Crystal & Space group & Case & measured & Theory & Remark & Result \\
\hline
MgZn$_{2}$Se$_{3}$ & P3m1, No. 156 & - & - & mBJ & - & average electron effective mass 0.22 m_e \\
vacancy-ordered double perovskite Cs2TeCl6 & Fm-3m & - & density 3.5 g/cm³ (K2PtCl6 type, 298 K, pycnometry in CCl4), a = 10.45 Å (J1_1 (K2PtCl6 type)) & DFT-PBEsol & - & density 3.574 g cm⁻³; average nearest-neighbor distance 2.793 Å; unit-cell edge length a 10.40 Å; mean distance d$_{avg}$ of the 6 nearest atoms from the Te site 2.540 Å \\
4H-SnS$_{2}$ & - & - & band gap 2.22 eV (4-layer polytype, optical absorption) & PBE+D3 & - & theoretical E$_{gap}$ 1.22 eV \\
Pt$_{8}$Bi$_{2}$Te & P4/mmm, No. 123 & at p = 4.5 GPa & - & DFT (r2SCAN) & - & theoretical E$_{gap}$ 0.00 eV \\
ordered Sn$_{0.2}$Si$_{0.8}$C & P3m1, No. 156 & -1.2% (0001) biaxial strain & - & DFT-PBEsol & - & cell volume per atom 11.3 Å³/atom \\
YF3 & Pm-3m & - & - & PBE0 & - & theoretical direct band gap 10.48 eV \\
Cs$_{2}$VPbCl$_{6}$ & Fm$\bar{3}$m, No. 225 & using the Cs$_{2}$VPbBr$_{6}$ cell parameters & - & DFT-PBEsol & - & net spin moment 0.30 μ_B/atom \\
ordered In$_{0.875}$Ga$_{0.125}$Te$_{0.5}$Se$_{0.5}$ & Pm, No. 6 & - & - & MACE-MPA-0+D3(BJ) (machine-learned potential) & without LO-TO splitting & ω$_{max}$(Γ) 232 cm^-1 \\
SnPbSeTe & R3m, No. 160 & - & - & hybrid DFT (HSE06) & - & theoretical E$_{gap}$ 0.61 eV \\
Ba$_{3}$Fe$_{2}$O$_{6}$ & I4/mmm, No. 139 & - & - & DFT (LDA) & - & net spin moment 0.75 μ_B/atom \\
infinite-layer SrFeO$_{2}$ & - & ISPIN = 1 & - & DFT-PBE & doubtful & total energy with respect to the ferromagnetically initialised solution 737.4 meV per Fe atom \\
ordered W$_{0.5}$Mo$_{0.5}$S$_{0.75}$Te$_{1.25}$ & Pm, No. 6 & uniaxial strain ε = -0.75% along [100] & - & r2SCAN+D3(BJ) & - & longest W bond length in the first coordination shell 2.719 Å; strain averaged over the two transverse directions 0.152 % \\
RbMgF$_{3}$ & Pm$\bar{3}$m, No. 221 & using the CsMgF$_{3}$ cell parameters & - & HSE06@PBE & - & theoretical E$_{gap}$ 8.49 eV \\
TiSi$_{3}$C$_{4}$ & P3m1, No. 156 & - & - & DFT (LDA) & - & harmonic mean of the directional hole effective masses 0.592 m_e \\
MgCu$_{2}$ Laves phase & - & - & - & DFT (r2SCAN) & - & lowest optical phonon frequency at Γ (imaginary shown as negative) 111.6 cm^-1 \\
ordered Zn$_{0.5}$Cd$_{0.5}$GeO$_{3}$ & R3, No. 146 & at p = 10 GPa & - & DFT (LDA) & - & theoretical E$_{gap}$ 2.35 eV \\
TiAl$_{3}$O$_{6}$ & R3, No. 146 & - & - & rev-vdW-DF2 & - & electronic density of states near the Fermi level (within about 0.2 eV) 0.475 states/eV per atom; degree of spin polarisation around E$_{F}$ 100 %; highest spin moment of any atom 0.866 μB \\
GeSi6C6Sn & R3m & +1% uniaxial strain along [11-20] & - & MACE-MPA-0 (machine-learned potential) & - & cell volume per atom 12.5 Å³/atom \\
fluorite-type LuH$_{2}$ & Fm$\bar{3}$m, No. 225 & - & - & DFT (r2SCAN) & - & electronic density of states near the Fermi level (within about 0.2 eV) 0.182 states/eV per atom; Fermi velocity averaged over the Fermi surface 7.661 10⁵ m/s; G$_{H}$ 73.63 GPa; Hill Young's modulus E$_{H}$ 177.3 GPa; C$_{11}$ 175.3 GPa; C$_{12}$ 62.24 GPa \\
ordered Hf$_{0.75}$Zr$_{0.25}$O$_{2}$ & Pmm2, No. 25 & at p = 6 GPa & - & DFT (r2SCAN) & - & theoretical direct band gap 5.119 eV \\
ordered ZrTa$_{0.5}$Nb$_{0.5}$N$_{2}$ & P$\bar{6}$m2, No. 187 & - & - & DFT-PBE & - & theoretical E$_{gap}$ 0.00 eV \\
Hf$_{2}$TiNiSi$_{8}$ & Pm, No. 6 & - & - & PET-OMat-S (machine-learned potential) & without LO-TO splitting & ω$_{max}$(Γ) 431 cm^-1 \\
monoclinic Mn2 O4 Y1 & C2/c & - & - & r2SCAN+rVV10 & not the ground state & theoretical E$_{gap}$ 0.93 eV \\
wurtzite BN & - & -1.5% (0001) biaxial strain & unstrained BN (h-BN, P63/mmc): band gap 5.97 eV (approximate) & GLLB-SC & - & theoretical E$_{gap}$ 7.50 eV \\